Computed values

We ran SCAN on orthorhombic ordered Cs0.5Na0.5Cl [Cmcm] and found that its computed smallest direct gap is 5.471 eV. We ran GW (G₀W₀@PBEsol) on RbAuSe (rubidium gold selenide) [Cmcm] and found that its computed smallest direct gap is 3.133 eV. When CsCdCl3 [R3m] (on the lattice of CsGeCl3) is calculated with GW (G₀W₀@PBE), the computed smallest direct gap is 4.332 eV. In the lab, unstrained CsCdCl3 (P63/mmc) shows an optical gap of 4.75 eV (optical absorption). We ran LDA on YGa<sub>2</sub>N<sub>3</sub> (yttrium gallium nitride) [P-3m1] and found that its computed smallest direct gap is 1.261 eV.